Calculated properties

According to DFT (r2SCAN), Hf2SnSb3 [P-4m2] has a ρ(300 K) of 36.5 uOhm cm.
According to DFT (r2SCAN), delafossite CoPdO2 [R-3m, No. 166] (at p = 2.5 GPa) has a ρ(300 K) of 4.5 uOhm cm. Experiment gives CoPdO2 (delafossite, R-3m) at ambient pressure a resistivity of 2.6 μΩ cm (in the basal plane, 300 K, transport).